DFT results

compound & symmetry & functional & atomic volume [A^3/atom] & experimental value \\
\hline
NaBO$_2$ & P2$_1$/c & r2SCAN meta-GGA & 11.0 & NaBO2 (R-3c): volume 11.08 Å³/atom (diffraction) \\
Li2FeO3 & Cmc21 & r2SCAN+U & 10.5 & - \\
K$_3$BP$_2$ & C2/c & r2SCAN meta-GGA & 29.0 & volume 29.20 Å³/atom (diffraction) \\
NaReO4 & I-4 & optB86b-vdW & 33.1 & - \\
Cr2VO5 & P-1 & r2SCAN+U & 10.0 & - \\
LiAgSe & C2/m & r2SCAN meta-GGA & 19.7 & - \\
PrAg4Ge & R3m & r2SCAN meta-GGA & 20.1 & - \\
TlSrBr$_3$ & Pnma & r2SCAN meta-GGA & 34.2 & - \\
SrRh$_2$GeAs & I4mm & DFT (PBEsol) & 18.6 & - \\
CrFeAs & P$\bar{6}$2m & r2SCAN meta-GGA & 14.5 & - \\
Si2H5Cl3 & Cm & r2SCAN+D4 & 20.0 & - \\
RbAuTe & Pmma & r2SCAN+rVV10 & 35.6 & volume 36.20 Å³/atom (diffraction) \\
CaPt$_2$Ge$_2$ & P4/nmm & r2SCAN meta-GGA & 18.9 & - \\
RbPaF$_6$ & Cmme & r2SCAN+rVV10 & 18.4 & volume 17.73 Å³/atom (diffraction) \\
WICl3 & C2/m & HSEsol & 28.6 & - \\
Fe$_3$VO$_6$ & R32 & r2SCAN+U & 10.2 & - \\
NiGe$_2$ & Cmce & r2SCAN meta-GGA & 14.8 & - \\
LiMg$_2$Os$_3$ & R$\bar{3}$m & r2SCAN meta-GGA & 15.7 & - \\
Ba$_4$CoO$_5$ & Immm & r2SCAN meta-GGA & 18.6 & - \\
MnAuZn & Pnma & r2SCAN meta-GGA & 15.5 & - \\
RhSi & P63/mmc & r2SCAN meta-GGA & 14.6 & RhSi (P21/c): volume 13.04 Å³/atom (diffraction) \\
LiBaVO4 & P63 & r2SCAN meta-GGA & 15.4 & - \\
AuCu3-type GdSn$_3$ & - & r2SCAN meta-GGA & 26.0 & volume 25.46 Å³/atom (diffraction) \\
GaSeBr & Pnma & r2SCAN+rVV10 & 27.3 & - \\
MnRu & P6$_3$/mmc & DFT (PBE) & 13.1 & - \\
K$_2$NiO$_3$ & Cmcm & r2SCAN+U & 14.7 & - \\
Sc2MnCo4Al & R-3m & r2SCAN meta-GGA & 13.4 & - \\
LiTi$_5$Sn$_3$ & P$\bar{6}$2m & DFT (PBE) & 18.4 & - \\
BiI$_3$ & P$\bar{3}$1m & r2SCAN+rVV10 & 43.0 & BiI3 (R-3): volume 42.23 Å³/atom (diffraction) \\
EuScIr$_4$ & F$\bar{4}$3m & r2SCAN meta-GGA & 17.5 & - \\
Mo$_9$H$_{11}$ & R$\bar{3}$m & r2SCAN meta-GGA & 8.2 & - \\
Eu$_2$PO$_3$N & Cmc2$_1$ & r2SCAN+rVV10 & 14.4 & - \\